Simulation summary

Formula  Symmetry  Case  Method  Remark  Result  experimental value
TaW₂N₃ (tantalum tungsten nitride)  R32  (0001)-plane biaxial strain: +3%, cell clamped out of plane  r²SCAN  -  density of states within about 0.2 eV of the Fermi energy 0.489 states/eV per atom; strain-induced change in total energy 45.91 meV per atom; direction-averaged in-plane stress σip (positive for tension) 22.07 GPa  -
intermetallic Ta₂WMo₂  Fmmm  -0.8% axial strain in the [001] direction  SCAN  -  density of states within about 0.2 eV of the Fermi energy 0.522 states/eV per atom  -
Cr4MnFeB4  P4/m  -  PBEsol  -  density of states within about 0.2 eV of the Fermi energy 0.773 states/eV per atom; spin polarization around the Fermi energy 1.64 %; maximum local spin moment 1.463 μB  -
LuCdGe (lutetium cadmium germanide)  P6₃/mmc  in the LuAuGe lattice  PBE  -  density of states within about 0.2 eV of the Fermi energy 0.428 states/eV per atom  -
AgSb₂Au  Cmmm  at 1.5 GPa  LDA  -  density of states within about 0.2 eV of the Fermi energy 0.385 states/eV per atom; mean magnitude of the group velocity on the Fermi surface 12.23 10⁵ m/s  -
Zr2Se3Te  P3m1  -  PBE+D3(BJ)  -  density of states within about 0.2 eV of the Fermi energy 0.351 states/eV per atom  -
TiVGe4  F222  +2% uniaxial strain along [010]  r²SCAN  -  density of states within about 0.2 eV of the Fermi energy 0.440 states/eV per atom; strain-induced change in total energy 4.252 meV per atom; σ (uniaxial, tension positive) 4.133 GPa  -
intermetallic IrAl₂  P4/mmm  +1.5% axial strain in the [110] direction  LDA  -  density of states within about 0.2 eV of the Fermi energy 0.314 states/eV per atom; mean magnitude of the group velocity on the Fermi surface 8.626 10⁵ m/s  -
intermetallic AgCuAu  I4mm  at 16 GPa  LAK  -  density of states within about 0.2 eV of the Fermi energy 0.249 states/eV per atom; mean magnitude of the group velocity on the Fermi surface 11.21 10⁵ m/s  -
intermetallic TiTa  I4₁/amd  -  PBE  -  density of states within about 0.2 eV of the Fermi energy 1.713 states/eV per atom  -
PbVSSe₃  P3m1  -  PBE+D3(BJ)  -  density of states within about 0.2 eV of the Fermi energy 0.585 states/eV per atom; spin polarization around the Fermi energy 57.89 %; maximum local spin moment 1.324 μB  -
Hf₂SiMoN₄  P4mm  -  PBE  -  density of states within about 0.2 eV of the Fermi energy 0.263 states/eV per atom  -
intermetallic Ru₅Cu₃  Im3̄m  at 4 GPa  PBEsol  -  density of states within about 0.2 eV of the Fermi energy 1.480 states/eV per atom; spin polarization around the Fermi energy 48.20 %; maximum local spin moment 1.142 μB  -
BiVTe₄ (bismuth vanadium telluride)  P2/m  -  LDA  -  density of states within about 0.2 eV of the Fermi energy 0.623 states/eV per atom; spin polarization around the Fermi energy 34.91 %; maximum local spin moment 0.824 μB  -
TiPtTe4  P2/m  -  PBE+D3(BJ)  -  density of states within about 0.2 eV of the Fermi energy 0.590 states/eV per atom; spin polarization around the Fermi energy 19.74 %; maximum local spin moment 0.190 μB  -
Ba₂TaRuO₆ (barium tantalum ruthenium oxide)  P4/mmm  uniaxially strained by -3% along [100], zero transverse strain  r²SCAN  -  density of states within about 0.2 eV of the Fermi energy 0.186 states/eV per atom; spin polarization around the Fermi energy -76.65 %; maximum local spin moment 0.808 μB; strain-induced change in total energy 14.83 meV per atom; σ (uniaxial, tension positive) -11.78 GPa  -
Pd  Fm-3m  -  LAK  -  density of states within about 0.2 eV of the Fermi energy 2.186 states/eV per atom; mean magnitude of the group velocity on the Fermi surface 2.629 10⁵ m/s  -
Sn5Si3  P3m1  +1.5% biaxial strain in the (0001) plane  PW91  -  density of states within about 0.2 eV of the Fermi energy 0.110 states/eV per atom; strain-induced change in total energy 3.491 meV per atom; direction-averaged in-plane stress σip (positive for tension) 1.353 GPa  -
intermetallic MgAl  Fd3̄m  -  PBE  -  density of states within about 0.2 eV of the Fermi energy 0.416 states/eV per atom; mean magnitude of the group velocity on the Fermi surface 10.08 10⁵ m/s  -
Nb2Mo3  I4/mmm  -  optB88-vdW  -  density of states within about 0.2 eV of the Fermi energy 0.546 states/eV per atom  -
intermetallic AuGa₂  I4/mcm  -  PBE  -  density of states within about 0.2 eV of the Fermi energy 0.343 states/eV per atom  -
intermetallic MoCrNi₂  P4/mmm  (001)-plane biaxial strain: +2.4%, cell clamped out of plane  PBE  doubtful  density of states within about 0.2 eV of the Fermi energy 1.265 states/eV per atom; mean magnitude of the group velocity on the Fermi surface 2.829 10⁵ m/s; strain-induced change in total energy 21.65 meV per atom; direction-averaged in-plane stress σip (positive for tension) 11.21 GPa  -
Ni₂TlS₂ (nickel thallium sulfide)  I4/mmm  -  r²SCAN  -  density of states within about 0.2 eV of the Fermi energy 0.930 states/eV per atom  -
Ti₂SSe₃  -  sheet, uniaxial ΔL/L0 = +1.5% along the in-plane direction orthogonal to a shortest lattice vector  GFN1-xTB (tight binding)  -  density of states within about 0.2 eV of the Fermi energy 0.400 states/eV per atom; strain-induced change in total energy 0.792 meV per atom; uniaxial stress as force per unit width (positive for tension) 0.528 N/m  -
Ce₂NiSi₃ (cerium nickel silicide)  P6̄m2  -  PBEsol  doubtful  density of states within about 0.2 eV of the Fermi energy 1.034 states/eV per atom  -
beta-AlNi  -  -  MS2  -  density of states within about 0.2 eV of the Fermi energy 0.411 states/eV per atom; mean magnitude of the group velocity on the Fermi surface 7.382 10⁵ m/s; Voigt–Reuss–Hill shear modulus 81.86 GPa; Young's modulus (Voigt–Reuss–Hill average) 213.0 GPa; elastic tensor component C11 229.0 GPa; elastic tensor component C12 153.6 GPa  shear modulus 71.5 GPa (polycrystal, 295 K), Young's modulus 206 GPa (B2), C11 199 GPa, C12 143 GPa (B2, single crystal, 298 K)
intermetallic Au₂CoAl  P3m1  at 2.5 GPa  BLYP  -  density of states within about 0.2 eV of the Fermi energy 0.626 states/eV per atom; mean magnitude of the group velocity on the Fermi surface 3.881 10⁵ m/s; spin polarization around the Fermi energy -33.44 %; maximum local spin moment 1.006 μB  -
GaYN₂ (gallium yttrium nitride)  P4/mmm  -  LDA  doubtful  density of states within about 0.2 eV of the Fermi energy 0.162 states/eV per atom  -
Ga-I  -  uniaxially strained by +2.4% along [010], zero transverse strain  PBE  -  density of states within about 0.2 eV of the Fermi energy 0.205 states/eV per atom  -
K  Im-3m  -  r²SCAN  -  density of states within about 0.2 eV of the Fermi energy 0.691 states/eV per atom; mean magnitude of the group velocity on the Fermi surface 9.133 10⁵ m/s; Voigt–Reuss–Hill shear modulus 1.34 GPa; Young's modulus (Voigt–Reuss–Hill average) 3.56 GPa; elastic tensor component C11 4.18 GPa; elastic tensor component C12 3.29 GPa  shear modulus 1.3 GPa (bcc), Young's modulus 3.6 GPa (bcc), C11 3.715 GPa (single crystal), C12 3.3 GPa (single crystal)
intermetallic Mo₂Re  Fmmm  +2% (001) biaxial strain  LDA (VWN)  -  density of states within about 0.2 eV of the Fermi energy 0.904 states/eV per atom; mean magnitude of the group velocity on the Fermi surface 6.386 10⁵ m/s  -
TiMo₃N₄ (titanium molybdenum nitride)  P2/m  +1.6% (001) biaxial strain  r²SCAN  -  density of states within about 0.2 eV of the Fermi energy 0.442 states/eV per atom; strain-induced change in total energy 9.785 meV per atom; direction-averaged in-plane stress σip (positive for tension) 9.903 GPa  -